Calculated properties

formula  space group  case  theory  remark  net moment [μB per atom]  expt.
F$_9$MnNi$_2$Rb$_3$  P6$_3$/mmc  -  PBE+U  -  0.00  -
MnSiCO  Cm  -0.75% biaxial strain in the (001) plane  GGA-PBE  -  0.00  -
GeTiZr$_2$  R$\bar{3}$m  -  revPBE  not the ground state  0.00  -
MoNbO$_5$  Amm2  +2.4% (001) biaxial strain, out-of-plane dimension fixed  GGA-PBEsol  -  0.09  -
La2MoN2O2  P-6m2  -  GGA-PBEsol  -  0.15  -
Cd$_2$MnO$_4$  Fmmm  using the Pb$_2$MnO$_4$ cell parameters  GGA-PBEsol  -  0.00  -
CoMgO$_8$Ti$_4$  F$\bar{4}$3m  -  HSE03  doubtful  0.07  -
Fe$_2$NiSi  F$\bar{4}$3m  at a pressure of 10 GPa  MS2  -  1.23  Fe2NiSi (inverse Heusler, Hg2CuTi type, F-43m) at ambient pressure: saturation moment per atom = 1.025 μB (SQUID magnetometry)
Co$_2$Ge$_3$Pt$_4$  Amm2  -  LAK  -  0.31  -
Na$_2$OSb$_2$Ti$_2$  I4/mmm  (001) in-plane biaxial strain of +2.4%  GGA-PBE  -  0.11  -
KMnOF3  Pbam  -  r²SCAN  -  0.50  -
NaScMn2O6  I-42m  -  GGA-PBE  not the ground state  0.60  -
SrTi2HfO6  R32  at 6 GPa  GGA-PBE  -  0.13  -
In2CrO3  Pnma  -  PBE+U  -  0.50  -
Ba$_2$Mn$_2$OSb$_2$  P6$_3$/mmc  -0.5% axial strain in the [0001] direction  GGA-PBE  -  1.39  -
LiVF3  R-3  -  r2SCANh  -  0.00  -
Fe4CdB4Pb  Cmmm  -  r²SCAN  -  0.68  -
F$_4$FeKNa  I4mm  -  r²SCAN  -  0.00  -
Co$_2$O$_3$Zn  C2/m  AFM stacking of FM (010) layers  vdW-DF-cx  -  0.00  -
Co$_3$FeMnNi$_3$  Pmmm  -  GGA-PBE  -  1.17  -
FeNbSe$_4$  P2/m  at a pressure of 1 GPa  rev-vdW-DF2  -  0.12  -
B$_4$CrSc  Pmmm  -  optB88-vdW  -  0.19  -
BaMn$_2$Sb$_2$  I4/mmm  using the BaMn$_2$As$_2$ cell parameters  DFT-LDA  -  0.00  -
HfO$_8$Ta$_2$Ti  Immm  -  r²SCAN  -  0.13  -
CoFe  Cmmm  +4.5% axial strain in the [100] direction  GGA-PBEsol  -  2.17  unstrained CoFe (Pm-3m): saturation moment per atom = 2.5 μB (0 K)
MoS$_8$TaV$_2$  P$\bar{6}$m2  (0001) in-plane biaxial strain of +0.75%  GGA-PBEsol  -  0.14  -
isoferroplatinum (FePt$_3$)  -  -  GGA-PBE  not the ground state  1.07  FePt3 (disordered fcc, Fm-3m): saturation moment per atom = 1 μB (disordered by cold working, low temperature)
FePd$_4$  R$\bar{3}$m  -  optB88-vdW  -  0.79  -
CdNiO$_2$  R$\bar{3}$m  (0001) in-plane biaxial strain of +1.2%  LDA (VWN)+U  -  0.00  -
NiAs-type CrTe  -  -  r²SCAN  not the ground state  0.00  saturation moment per atom = 1.25 μB (0 K)
Co$_5$Ti$_3$  Im$\bar{3}$m  -  GGA-PBEsol  -  0.29  -
CuFeO$_4$  -  isolated sheet  DFT-LDA  -  0.39  -